Task: estimate the r2SCAN result for CaBiSe2F [P4/nmm, tetragonal].
Answer: E_g (r2SCAN, no SOC) 0.86 eV

Q: What does r2SCAN give for KTl2BS3 [P21/m, monoclinic]?
A: The E_g (r2SCAN, no SOC) is 1.65 eV.

Q: What does r2SCAN give for CdS [I4/m, tetragonal]?
A: The E_g (r2SCAN, no SOC) is 1.76 eV.
In experiments on CdS (hexagonal (greenockite)), the band gap is 2.42 eV (direct).

Q: What does r2SCAN give for K5AuP2 [P63/mmc, hexagonal]?
A: The E_g (r2SCAN, no SOC) is 0.90 eV.

Task: estimate the r2SCAN result for AgC6F5 [Cmcm, orthorhombic].
Answer: E_g (r2SCAN, no SOC) 3.17 eV

Task: estimate the r2SCAN result for FrClF4 [Immm].
Answer: E_g (r2SCAN, no SOC) 4.05 eV

Task: estimate the r2SCAN result for MgZnSe2 [Cm].
Answer: E_g (r2SCAN, no SOC) 2.56 eV

Q: What does r2SCAN give for BaCuTeF [P4/nmm]?
A: The E_g (r2SCAN, no SOC) is 1.23 eV.
Measurements on BaCuTeF (P4/nmm) find a band gap of 2.3 eV (P4/nmm, 298 K, bulk).

Q: What does r2SCAN give for BaSrHgAs2 [Cmc21, orthorhombic]?
A: The E_g (r2SCAN, no SOC) is 0.46 eV.

Q: What does r2SCAN give for RbKBeH4 [Cmcm]?
A: The E_g (r2SCAN, no SOC) is 4.79 eV.

Task: estimate the r2SCAN result for Th2S5 [Pbcn, orthorhombic].
Answer: E_g (r2SCAN, no SOC) 2.10 eV

Q: What does r2SCAN give for KLi2AgBr4 [I-42m, tetragonal]?
A: The E_g (r2SCAN, no SOC) is 3.66 eV.

Task: estimate the r2SCAN result for Cs3HF2 [I4/mmm, tetragonal].
Answer: E_g (r2SCAN, no SOC) 3.30 eV

Task: estimate the r2SCAN result for LiMg2ScSe4 [P2/m, monoclinic].
Answer: E_g (r2SCAN, no SOC) 1.38 eV

Task: estimate the r2SCAN result for K2ZrBr4Cl2 [C2/m].
Answer: E_g (r2SCAN, no SOC) 3.13 eV

Q: What does r2SCAN give for C3H9NO3S [P212121, orthorhombic]?
A: The E_g (r2SCAN, no SOC) is 6.47 eV.

Task: estimate the r2SCAN result for Na2SnGeO4 [Pmn21, orthorhombic].
Answer: E_g (r2SCAN, no SOC) 3.24 eV

Task: estimate the r2SCAN result for CaYF5 [C2/c, monoclinic].
Answer: E_g (r2SCAN, no SOC) 7.98 eV

Task: estimate the r2SCAN result for Cs2Ce2MgSe6 [C2/m].
Answer: E_g (r2SCAN, no SOC) 1.25 eV

Q: What does r2SCAN give for FrK4I5 [Immm, orthorhombic]?
A: The E_g (r2SCAN, no SOC) is 4.42 eV.

Task: estimate the r2SCAN result for NaLiSiF6 [P312].
Answer: E_g (r2SCAN, no SOC) 8.88 eV

Q: What does r2SCAN give for Ba2OIF [Cmme]?
A: The E_g (r2SCAN, no SOC) is 4.01 eV.

Task: estimate the r2SCAN result for BaCu2Se2 [I4/mmm, tetragonal].
Answer: E_g (r2SCAN, no SOC) 0.69 eV
When BaCu2Se2 (Pnma) is measured, the band gap is 1.8 eV (powder, 295 K, diffuse reflectance).

Task: estimate the r2SCAN result for La3AuGeSe7 [P63].
Answer: E_g (r2SCAN, no SOC) 1.60 eV

Task: estimate the r2SCAN result for CsLiSO4 [Pnma, orthorhombic].
Answer: E_g (r2SCAN, no SOC) 6.11 eV

Task: estimate the r2SCAN result for K4Br2ClF [Imma, orthorhombic].
Answer: E_g (r2SCAN, no SOC) 4.84 eV

Task: estimate the r2SCAN result for Cs3GaS3 [C2/m, monoclinic].
Answer: E_g (r2SCAN, no SOC) 3.24 eV

Task: estimate the r2SCAN result for NaPF6 [Fm-3m].
Answer: E_g (r2SCAN, no SOC) 8.40 eV

Task: estimate the r2SCAN result for KHgInCl6 [P-31c].
Answer: E_g (r2SCAN, no SOC) 3.38 eV

Q: What does r2SCAN give for Cu10Zn2Sb4S13 [I-42m, tetragonal]?
A: The E_g (r2SCAN, no SOC) is 0.72 eV.

Task: estimate the r2SCAN result for AuScSnTe3 [P21/m, monoclinic].
Answer: E_g (r2SCAN, no SOC) 0.37 eV

Q: What does r2SCAN give for full-Heusler Ba2AuSb?
A: The E_g (r2SCAN, no SOC) is 0.89 eV.